Crystal  Space group  experiment  Method  Volume per atom [A^3/atom]
monoclinic PbGeSi4N8  Pm  -  DFT-PBEsol  12
trigonal CdMg4ZnSe6  P3m1  -  DFT (LDA)  25
OsS2  Pnnm  OsS2 (Pa-3): volume = 14.79 Å³/atom (diffraction)  DFT-PBEsol  15
cubic PbGe  F-43m  -  DFT-PBE  33
tetragonal HfZrO4  I-4m2  -  PBE+U  14
trigonal Cd2ZnS2Se  P3m1  -  DFT-PBE  25
Sc3AlN4  P-43m  -  DFT-PBEsol  13
tetragonal Li4SrPb3N4  I-42m  -  DFT-PBE  18
NbW2Mo  Imm2  -  DFT-PBE  16
trigonal Ga3P2As  P3m1  -  DFT-PBEsol  21
cubic SrPbTi2O6  Fm-3m  -  DFT-PBE  12
orthorhombic ZrCoH3  Cmcm  -  PET-OMat-S (machine-learned potential)  8
Cs2MgCdBr6  P-3m1  -  DFT-PBE  36
tetragonal Ni5Li4Ga  P4/m  -  DFT-PBE  11
monoclinic Ga6SeS5  Cm  -  PET-OMat-S+D3(BJ) (machine-learned potential)  22
R8 Ge  R-3  Ge (Fd-3m): volume = 22.63 Å³/atom (diffraction)  DFT-PBEsol  21
monoclinic ZrAsPS6  Pm  -  DFT-PBE  27
monoclinic BiSbTe3  Cm  -  PBE+D3(BJ)  33
orthorhombic BaSrHfTiO6  Pmmm  -  DFT-PBE  14
ilmenite-type LiTaO3  -  LiTaO3 (R3c): volume = 10.56 Å³/atom (diffraction)  SevenNet-0 (machine-learned potential)  12
trigonal ZrPI  P3m1  -  DFT (LDA)  25
Ga3AlO6  Cm  -  DFT-PBEsol  10
trigonal Ga3B3As5N  P31m  -  DFT-PBEsol  16
monoclinic In2Ga2PAs2Sb  Pm  -  DFT-PBE  28
2H-WTe2  -  -  DFT (LDA)  24
TiO2(B)  C2/m  TiO2 (P42/mnm): volume = 10.41 Å³/atom (diffraction)  Buckingham (force field)  12
monoclinic Sn2PtS3Se3  Cm  -  r2SCAN+rVV10  23
trigonal InAlAs2  P3m1  -  MACE-MPA-0+D3(BJ) (machine-learned potential)  26
Au3Ga3Sb2  Pmm2  -  PET-OMAD-S (machine-learned potential)  22
Cd2TeSe  P-4m2  -  DFT (LDA)  30
orthorhombic AsN  Cmc21  -  rev-vdW-DF2  15
monoclinic Pb2SSe  P2/m  -  PET-OMat-S (machine-learned potential)  29